{"formula": "LaBiFe2O6", "sg": "No. 155", "xc": "MACE-MPA-0 (machine-learned potential)", "lowest optical phonon at the zone centre (negative if imaginary) [cm⁻¹]": -110.6}
{"formula": "PtNiCu6", "sg": "No. 123", "xc": "PET-OMat-S (machine-learned potential)", "volume [Å³/atom]": 12.2}
{"formula": "FeCoPtNi", "sg": "No. 6", "case": "[100] axis strained by -2.25%, remaining dimensions unchanged", "xc": "DFT-PBEsol", "net magnetic moment [μB/atom]": 1.30, "measured": "unstrained Fe0.25Co0.25Ni0.25Pt0.25 (alloy, Fm-3m): saturation moment per atom = 1.464 μB (magnetization isotherm at 50 K)"}
{"formula": "TaS2", "case": "sheet, ε_biax = +2% in plane", "xc": "DFT-PBE", "mean distance to the nearest neighbour [Å]": 2.500, "height between the outermost atoms [Å]": 3.087, "shortest distance from Ta to its first shell of neighbours [Å]": 2.500, "longest distance from Ta to its first shell of neighbours [Å]": 2.500}
{"formula": "CoCuIn", "sg": "No. 156", "case": "(0001) biaxial strain, ε = +1%", "xc": "DFT (LDA)", "density of states within about 0.2 eV of the Fermi level [states/eV per atom]": 0.747, "energy relative to the unstrained cell [meV/atom]": 2.663, "mean in-plane stress, positive in tension [GPa]": 3.327}
{"formula": "In4GaP2As3", "sg": "Imm2", "xc": "DFT-PBEsol", "remark": "doubtful: the gap is so narrow that the bands may be crossed or inverted", "calculated smallest direct gap [eV]": 0.020}
{"formula": "TiBiFe2O6", "sg": "No. 146", "case": "+0.8% [1-100] uniaxial strain", "xc": "DFT-PBEsol", "remark": "not the ground state", "net magnetic moment [μB/atom]": 0.90}
{"formula": "rock-salt RbBr", "sg": "Fm-3m", "case": "-3% uniaxial strain along [001], other dimensions held", "xc": "GW (G0W0@PBE)", "calculated smallest direct gap [eV]": 6.804, "measured": "unstrained RbBr (rocksalt, Fm-3m): band gap = 7.4 eV"}